DFT results

Ba3ThSe7 [Imm2]; r2SCAN+D4; atomic volume 31.8 Å³/atom
Sn$_3$Ce [Pm$\bar{3}$m]; rVV10; atomic volume 27.3 Å³/atom [lab value: volume 26.14 Å³/atom (diffraction)]